Simulation summary

rhombohedral SnSi3 (#166)
functional: GFN1-xTB (tight binding)
single-crystal elastic constant C44: 33.06 GPa
Voigt-Reuss-Hill Poisson ratio ν_VRH: 0.324
calculated Vickers hardness (empirical relation): 4.935 GPa
longitudinal sound velocity v_l (polycrystalline): 5.985 km s⁻¹
v_t (polycrystal): 3.053 km s⁻¹
θ_D from elastic constants: 352.9 K

HfSe2 (P-3m1), on the lattice of HfS2
functional: LDA
DOS near E_F (about ±0.2 eV): 0.135 states/eV per atom

orthorhombic GaAl2As3 (#44), ε_[100] = -2.4%, uniaxial
functional: mBJ
remark: doubtful
average electron effective mass: 0.38 m_e

α-Li3N, ε_[0001] = -0.5%, uniaxial
functional: LDA
calculated direct gap E_g,dir: 1.440 eV

monoclinic Pb2GeSi5 (#8)
functional: SCAN
calculated band gap: 0.00 eV

Mo3Sb2 (R-3m)
functional: MACE-MPA-0 (machine-learned potential)
remark: without LO-TO splitting
maximum zone-center phonon frequency (no LO-TO splitting): 162 cm⁻¹

FeMn2CSn (P4/mmm), -1.5% uniaxial strain along [100]
functional: PBE
DOS near E_F (about ±0.2 eV): 0.910 states/eV per atom
spin polarization near the Fermi level: -21.12 %
maximum local spin moment: 1.323 μ_B
E(ε) − E(0): 2.655 meV atom⁻¹
applied uniaxial stress (σ > 0 for tension): -4.983 GPa

monoclinic Mg7ZnO8 (#10), under an applied pressure of 4.5 GPa
functional: PBE
volume: 9.4 Å³ per atom

Pd3Ge2 (P-6m2)
functional: PET-OMat-S (machine-learned potential)
remark: without LO-TO splitting
maximum zone-center phonon frequency (no LO-TO splitting): 266 cm⁻¹

cubic PbTiO3 (#221)
functional: LDA
calculated band gap: 1.57 eV

cubic Laves phase SrAl2
functional: r2SCAN+SOC
calculated band gap: 0.00 eV

Cu3GaN (Pm-3m), at 10 GPa
functional: PBEsol
volume: 11.3 Å³ per atom

monoclinic CSi3O8 (#12)
functional: PBE
⟨d⟩ from the C site to its 6 NNs: 1.724 angstrom

rhombohedral IrNiSi4 (#166)
functional: MACE-MPA-0 (machine-learned potential)
isotropic shear modulus μ (Hill approximation): 35.45 GPa
Hill Young's modulus E_H: 99.42 GPa
single-crystal elastic constant C11: 202.9 GPa
single-crystal elastic constant C12: 143.2 GPa
single-crystal elastic constant C13: 147.8 GPa
single-crystal elastic constant C33: 252.7 GPa

zinc-blende GaN (#216), under an applied pressure of 3 GPa
functional: Stillinger-Weber (force field)
volume: 11.3 Å³ per atom
observed: GaN (P63mc) at ambient pressure: volume 11.52 Å³/atom (diffraction)

trigonal GaInBN3 (#156)
functional: LDA
reciprocal of the direction-averaged inverse hole effective mass: 0.451 m_e

rhombohedral MgHgS2 (#160), (0001) plane strained biaxially by +1.5%
functional: r2SCAN
E(ε) − E(0): 3.386 meV atom⁻¹
mean in-plane stress σ_∥ (positive = tensile): 1.508 GPa

tetragonal PbBi2Te4 (#119), under an applied pressure of 1.5 GPa
functional: PBEsol+SOC
volume: 34.0 Å³ per atom

orthorhombic BN (#42), ε_[010] = +2%, uniaxial
functional: GFN1-xTB (tight binding)
remark: without LO-TO splitting
maximum zone-center phonon frequency (no LO-TO splitting): 1255 cm⁻¹
observed: unstrained BN (hexagonal, AA' stacking, P63/mmc): highest zone-centre phonon 1367 cm⁻¹ (infrared spectroscopy)

cubic Al4MgZnO8 (#216), +2% biaxial (111) strain at constant perpendicular cell length
functional: rigid-ion Morse (force field)
E(ε) − E(0): 11.53 meV atom⁻¹
mean in-plane stress σ_∥ (positive = tensile): 9.439 GPa

hexagonal ZrRuSi (#189), strained +6.75% in shear between [1-100] and [11-20]
functional: WC
DOS near E_F (about ±0.2 eV): 0.458 states/eV per atom

BiInSTe2, 2D sheet
functional: PBE
calculated band gap: 0.59 eV

tetragonal Ti2Ga2SnGe (#99), ε_[110] = -1%, uniaxial
functional: SevenNet-l3i5 (machine-learned potential)
E(ε) − E(0): 0.497 meV atom⁻¹
applied uniaxial stress (σ > 0 for tension): -0.915 GPa

monoclinic PtNi3Al4 (#6), ε_[010] = +1%, uniaxial
functional: PBE
volume: 13.1 Å³ per atom

BiSb5S9, 2D sheet
functional: PBE0@PBE
E_vac − E_VBM: 6.52 eV

cubic Ti3AlGe (#221)
functional: PET-MAD-S 1.6 (machine-learned potential)
ΔH_f: 0.21 eV/atom

WMoO6, 2D sheet, in-plane strain: -1%, biaxial
functional: PET-MAD-S 1.6 (machine-learned potential)
E(ε) − E(0): 3.086 meV atom⁻¹
mean in-plane stress (σ_xx + σ_yy)/2 (negative in compression): -2.866 N/m

orthorhombic CoPt2Si6 (#71)
functional: PBE
remark: without LO-TO splitting
maximum zone-center phonon frequency (no LO-TO splitting): 382 cm⁻¹

trigonal TiSSe (#156)
functional: PBE+D3(BJ)
volumetric mass density: 4.554 g/cm^3
average nearest-neighbour interatomic distance: 2.449 angstrom
unit-cell edge length a: 3.416 angstrom
cell parameter along the c axis: 5.734 angstrom
⟨d⟩ from the Ti site to its 6 NNs: 2.476 angstrom

zinc-blende CdTe, ε_[111] = +0.5%, uniaxial
functional: bond-order (force field)
volume: 34.2 Å³ per atom
observed: unstrained CdTe (F-43m): volume 34.01 Å³/atom (diffraction)

Mn6RuPdN2 (P4/mmm)
functional: PBE
remark: doubtful
DOS near E_F (about ±0.2 eV): 0.723 states/eV per atom
spin polarization near the Fermi level: 13.67 %
maximum local spin moment: 2.899 μ_B

rhombohedral AlRe3 (#166)
functional: MACE-MPA-0 (machine-learned potential)
isotropic shear modulus μ (Hill approximation): 71.68 GPa
Hill Young's modulus E_H: 200.2 GPa
single-crystal elastic constant C11: 480.1 GPa
single-crystal elastic constant C12: 281.5 GPa
single-crystal elastic constant C13: 217.1 GPa
single-crystal elastic constant C33: 508.8 GPa